RPBE run on zinc-blende GaBi, under biaxial strain of -3% in the (110) plane finished: V/N = 34.1 Å^3/atom
PBE run on NaSrP (space group P6̄2m, No. 189), under biaxial strain of -1% in the (0001) plane finished: V/N = 25.3 Å^3/atom
SCAN run on NaCl-type CaSe, uniaxial strain ε = +1.5% along [110] finished: V/N = 26.2 Å^3/atom
PBE run on Hf₂Ti₃N₅ (space group I4/mmm, No. 139), uniaxial strain ε = +2.4% along [001] finished: V/N = 10.7 Å^3/atom
PET-OMat-S (machine-learned potential) run on LuGaYN₃ (space group Imm2, No. 44), at 6 GPa finished: V/N = 12.4 Å^3/atom
GFN1-xTB (tight binding) run on Ga₃NO₃ (space group R3̄m, No. 166) finished: V/N = 11.3 Å^3/atom
PBE run on TiMoN (space group I4̄m2, No. 119) finished: V/N = 12.1 Å^3/atom
MACE-MPA-0 (machine-learned potential) run on Pd₃AgCuIn (space group P3m1, No. 156) finished: V/N = 16.1 Å^3/atom
PET-OMAD-S (machine-learned potential) run on double perovskite Ba₂YNbO₆, under biaxial strain of +1% in the (111) plane finished: V/N = 15.1 Å^3/atom; vs expt.: unstrained Ba2YNbO6 (Fm-3m): volume 14.99 Å³/atom (diffraction)
MACE-MPA-0 (machine-learned potential) run on BaSrHfPbO₆ (space group F4̄3m, No. 216) finished: V/N = 15.2 Å^3/atom
BLYP run on MgCd₂SeTe₂ (space group P3m1, No. 156), uniaxial strain ε = -0.8% along [11̄00] finished: V/N = 35.0 Å^3/atom
PBEsol run on half-Heusler YNiBi (space group F4̄3m, No. 216) finished: V/N = 21.8 Å^3/atom
r²SCAN run on Ba₃HfTi₂O₉ (space group P4/mmm, No. 123), at 15 GPa finished: V/N = 12.4 Å^3/atom
r²SCAN run on 4H-SiC (space group P63mc), -1.5% biaxial strain in the (0001) plane finished: V/N = 10.1 Å^3/atom; vs expt.: unstrained SiC (R3m): volume 10.36 Å³/atom (diffraction)
PBE run on V₄RuNi₂Ge₈ (space group P4̄m2, No. 115) finished: V/N = 14.9 Å^3/atom
SevenNet-0 (machine-learned potential) run on CoNi₃Ge₂Si₂ (space group P4mm, No. 99), uniaxial strain ε = +1.6% along [001] finished: V/N = 12.4 Å^3/atom